DFT results

MACE-MPA-0 (machine-learned potential) gives NiFeCo intermetallic in I4mm an average volume per atom of 11.3 Å^3/atom. PBE gives the scandium indium nitride ScIn3N4 in Pm-3m an average volume per atom of 12.9 Å^3/atom. PBE+D3 gives zinc-blende AsGa an average volume per atom of 23.8 Å^3/atom. When it is measured, the volume is 22.59 Å³/atom (diffraction). PBEsol predicts that O7Sc2SiTi in Cm (ε_[100] = -0.5%, uniaxial) has an average volume per atom of 12.2 Å^3/atom.